Simulation summary

## TeO$_{3}$ (R-3c, no. 167), $\mathrm{Hf_{Te}}$ center, 1 of 8 replaced
DFT-HSE06 results
theoretical widest gap near the Fermi level: 2.377 eV
theoretical gap between filled and empty levels: 0.000 eV
net spin moment of the cell: 2 μB
largest spin moment on one atom: 0.172 μB
experiment: undoped TeO3 (R-3c): optical gap 3.1 eV (at an unstated temperature, by diffuse reflectance)

## TaCo$_{2}$Te$_{3}$ (P2$_{1}$/m, no. 11)
DFT-HSE06 results
net magnetic moment: 0.5 μB per atom

## Rh2O3 (Pbcn), (100) surface, 10.8 Å film
DFT-PBEsol results
ionization potential: 4.7 eV

## Sc$_{2}$InN$_{3}$ (I4/mmm, no. 139)
DFT-HSE06 results
theoretical band gap: 1.6 eV

## Ni$_{2}$SiO$_{4}$ (Fd-3m, no. 227), $\mathrm{Te_{Ni}}$ center, 1 of 8 replaced
DFT-HSE06 results
mean distance from the doped site to its 6 nearest neighbours: 2.405 Å
change in volume per atom: 12.50 %

## InAlSeS (Cm)
DFT-r2SCAN results
volume: 28 Å³ per atom

## HfTa$_{2}$TiSe$_{8}$ (Cm, no. 8), nanosheet, 1 monolayer
HSE06+D3(BJ) results
density of states within about 0.2 eV of the Fermi level: 0.340 states/eV per atom

## Hf$_{2}$RuSi$_{2}$ (P4/mbm, no. 127)
MACE-MPA-0 (machine-learned potential) results
lowest optical phonon at the zone centre (negative if imaginary): 48.30 cm⁻¹

## CdI2-type PdTe$_{2}$
DFT (LDA) results
density of states within about 0.4 eV of the Fermi level: 0.491 states/eV per atom

## SrPSe$_{3}$ (P2$_{1}$/c, no. 14), $\mathrm{Bi_{Se}}$ center (site 2 of 3), 1 of 24 replaced
DFT-HSE06 results
theoretical widest gap near the Fermi level: 1.231 eV
theoretical gap between filled and empty levels: 0.903 eV
net spin moment of the cell: 1 μB
largest spin moment on one atom: 0.270 μB

## YNiIn (P-62m, no. 189)
r2SCAN+rVV10 results
formation energy: -0.6 eV per atom

## Nb$_{3}$V (Fm-3m, no. 225)
PET-MAD-S 1.6 (machine-learned potential) results
formation energy: 0.0 eV per atom

## W$_{2}$Mo$_{3}$S$_{5}$Se$_{5}$ (Cm, no. 8), neutral $\mathrm{V_{Se}}$ center (site 5 of 5), 30-atom host supercell, chemical potentials taken from the elemental phases
optB88-vdW results
remark: doubtful: it includes the strain energy of another functional's geometry
formation energy: 2.4 eV

## Cd$_{3}$Hg$_{5}$Be$_{2}$S$_{2}$Te$_{8}$ (Pm, no. 6)
DFT (LDA) results
remark: doubtful: it includes the strain energy of another functional's geometry
energy of mixing from Cd4BeSTe4 and Hg4BeSTe4 in the R3m structure: -2.481 meV/atom

## Ca$_{3}$MgNb$_{2}$N$_{6}$ (P1, no. 1)
DFT-HSE06 results
remark: doubtful: it includes the strain energy of another functional's geometry
energy of mixing from Ca2NbN3 and Mg2NbN3 in the C2/c structure: 25.95 meV/atom

## BaLa$_{4}$ (I4/mmm, no. 139), neutral $\mathrm{Ba_{La}}$ center (next to 12 La), supercell size: 25 atoms
DFT-r2SCAN results
density of states within about 0.4 eV of the Fermi level: 1.483 states/eV per atom

## Zr$_{3}$PdAl$_{3}$Ge$_{2}$ (P31m, no. 157), $\mathrm{Si_{Ge}}$ center, 1 of 6 replaced
DFT-HSE06 results
remark: doubtful: it includes the strain energy of another functional's geometry
substitution energy: -0.2 eV

## Ta$_{2}$Cr (I4/mmm, no. 139), (001) slab, slab thickness = 14.5 Å
HISS results
work function: 4.2 eV

## Mg$_{2}$Ir$_{2}$Si (P4/mbm, no. 127)
MACE-MPA-0 (machine-learned potential) results
remark: without LO-TO splitting
highest zone-center phonon frequency: 361 cm⁻¹

## V$_{2}$Mo$_{3}$Cr$_{4}$ (P-3m1, no. 164), (10-10) slab, slab thickness = 14.5 Å
PET-OMat-S (machine-learned potential) results
surface energy: 3.1 J/m²

## HfSHBr, nanosheet
DFT-PBEsol results
remark: doubtful
electron affinity: 4.3 eV

## ZrNiAuAl (P-3m1), (10-10) surface, 14.7 Å film
DFT-r2SCAN results
work function: 3.8 eV

## Al2S2ClBr (Cm), N substituting for S (site 2 of 2), 1 in 12
rVV10 results
substitution energy: 2.2 eV

## CrCdO$_{6}$I (P312, no. 149)
DFT-PBEsol results
remark: not the ground state
transverse speed of sound in a polycrystal: 2.955 km/s
elastic Debye temperature: 429.2 K